{"compound": "Ag4Al", "space_group": "Immm", "system": "at 5 GPa", "method": "r²SCAN", "mean atomic volume [Å³/atom]": 16.1}
{"compound": "Ag10PtAu", "space_group": "Fmmm", "method": "BEEF-vdW", "D(E) averaged from about 0.4 eV below to about 0.4 eV above EF [states/eV per atom]": 0.282, "energy of mixing ΔE_mix (reference states: Ag5Pt and Ag5Au, both in space group Pmmm) [meV/atom]": -2.792}
{"compound": "ZnSiN2 (zinc silicon nitride)", "space_group": "R-3m", "system": "+0.5% uniaxial strain parallel to [11-20]", "method": "rMS-RPBEl", "mean atomic volume [Å³/atom]": 8.8}
{"compound": "Y2C electride", "space_group": "R-3m", "system": "+0.8% biaxial strain in the (0001) plane", "method": "LDA", "remark": "without LO-TO splitting", "highest phonon wavenumber at q = 0 (without LO–TO splitting) [cm-1]": 394}
{"compound": "Ta2AlC", "space_group": "Cm", "method": "TASK", "D(E) averaged from about 0.4 eV below to about 0.4 eV above EF [states/eV per atom]": 0.266}
{"compound": "B2PSb", "space_group": "R3m", "method": "PET-OMAD-S (machine-learned potential)", "mean atomic volume [Å³/atom]": 14.6}
{"compound": "ferroelectric LN", "space_group": "R3c", "system": "+1% biaxial strain parallel to (0001), zero out-of-plane strain", "method": "PET-OMat-S+D3(BJ) (machine-learned potential)", "strain energy [meV/atom]": 1.718, "average in-plane stress (tensile positive) [GPa]": 2.488}
{"compound": "GeBi4Te7", "space_group": "P-3m1", "system": "-1.6% uniaxial strain parallel to [11-20]", "experiment": "unstrained GeBi4Te7 (P-3m1): band gap 0.21 eV (powder, temperature dependence of resistivity in the intrinsic region)", "method": "evGW0@PBEsol", "calculated lowest direct bandgap [eV]": 0.800}
{"compound": "CdZn3O4", "space_group": "P-4m2", "method": "r²SCAN", "mean atomic volume [Å³/atom]": 12.9}
{"compound": "K2InBiCl6", "space_group": "R3", "system": "strained +3.38% in shear between [11-20] and [0001]", "method": "PBEsol", "calculated lowest direct bandgap [eV]": 2.055}
{"compound": "HfSn2SiO8", "space_group": "I-4m2", "method": "RS-DDH", "calculated bandgap [eV]": 4.88}
{"compound": "Nb4W3Al", "space_group": "Pmmm", "method": "MACE-MPA-0 (machine-learned potential)", "mean atomic volume [Å³/atom]": 17.0}
{"compound": "Pb4CdSTe4", "space_group": "R-3m", "system": "+0.8% biaxial strain in the (0001) plane", "method": "r²SCAN", "softest optical mode frequency at q = 0 (negative if unstable) [cm-1]": 16.02}
{"compound": "RuAl7", "space_group": "P4/mmm", "method": "r²SCAN", "mean atomic volume [Å³/atom]": 15.1}
{"compound": "zincblende aluminum arsenide", "system": "+2% equibiaxial strain in (111)", "method": "PBEsol+D4", "strain energy [meV/atom]": 8.792, "average in-plane stress (tensile positive) [GPa]": 3.055}
{"compound": "HgPbCl6", "space_group": "R-3", "method": "PET-MAD-S 1.6+D3(BJ) (machine-learned potential)", "remark": "without LO-TO splitting", "highest phonon wavenumber at q = 0 (without LO–TO splitting) [cm-1]": 280}
{"compound": "La6MoO12", "space_group": "R-3", "system": "+1.5% biaxial strain in the (10-10) plane, other dimensions held", "method": "HSE06", "calculated lowest direct bandgap [eV]": 3.787}
{"compound": "AuCuIn2Se4", "space_group": "I-4", "method": "SCAN+rVV10", "formation enthalpy [eV atom⁻¹]": -0.40}
{"compound": "Cu2ZnGeSeSTe2", "space_group": "Cm", "method": "r²SCAN", "mean atomic volume [Å³/atom]": 23.5}
{"compound": "V3In", "space_group": "Pm-3n", "method": "PET-OMAD-S (machine-learned potential)", "mean atomic volume [Å³/atom]": 14.8}
{"compound": "Pt2AgGa", "space_group": "I4/mmm", "method": "MS2", "D(E) averaged from about 0.2 eV below to about 0.2 eV above EF [states/eV per atom]": 0.264, "mean carrier speed at the Fermi energy [10⁵ m/s]": 9.788}
{"compound": "ordered InAs0.875Sb0.125", "space_group": "P-4m2", "method": "PET-OMat-S+D3(BJ) (machine-learned potential)", "remark": "without LO-TO splitting", "highest phonon wavenumber at q = 0 (without LO–TO splitting) [cm-1]": 217}
{"compound": "PbHg2MgTe4", "space_group": "I-4", "method": "LDA", "C13 [GPa]": 41.69, "C33 [GPa]": 50.45, "C44 [GPa]": 3.35, "Voigt-Reuss-Hill Poisson ratio ν_VRH": 0.451}
{"compound": "HfTa2V3C6", "space_group": "P4mm", "method": "PBEsol", "C33 [GPa]": 659.5, "C44 [GPa]": 175.3, "Voigt-Reuss-Hill Poisson ratio ν_VRH": 0.219, "longitudinal sound velocity vl (polycrystalline) [km s⁻¹]": 7.489, "transverse elastic wave velocity in the polycrystal [km s⁻¹]": 4.494, "ΘD (elastic) [K]": 683.0}
{"compound": "K2PbSnSb2", "space_group": "P3m1", "method": "HSE06", "calculated lowest direct bandgap [eV]": 0.676}
{"compound": "Sr3In4O9", "space_group": "R32", "method": "r²SCAN", "conduction-band effective mass [m0]": 0.31}
{"compound": "RbFeS2", "space_group": "C2/c", "system": "with the lattice vectors of RbFeSe2", "method": "r2SCAN+rVV10", "calculated bandgap [eV]": 1.33}
{"compound": "CsScO2", "space_group": "P63/mmc", "method": "r²SCAN", "remark": "without LO-TO splitting", "highest phonon wavenumber at q = 0 (without LO–TO splitting) [cm-1]": 569}
{"compound": "AlB2-type titanium diboride", "experiment": "formation enthalpy -324.1 kJ/mol, or -1.12 eV/atom (hexagonal)", "method": "r²SCAN", "formation enthalpy [eV atom⁻¹]": -1.12}
{"compound": "V7Rh", "space_group": "Im-3m", "method": "PBEsol", "Voigt-Reuss-Hill Poisson ratio ν_VRH": 0.400, "longitudinal sound velocity vl (polycrystalline) [km s⁻¹]": 6.152, "transverse elastic wave velocity in the polycrystal [km s⁻¹]": 2.511, "ΘD (elastic) [K]": 360.9}
{"compound": "Ca4La4IrRu", "space_group": "I4/mmm", "method": "r2SCAN+SOC", "calculated bandgap [eV]": 0.00}
{"compound": "Pt2Te", "space_group": "P63/mmc", "system": "+3% uniaxial strain parallel to [1-100]", "method": "CHGNet 0.3.0 (machine-learned potential)", "mean atomic volume [Å³/atom]": 20.0}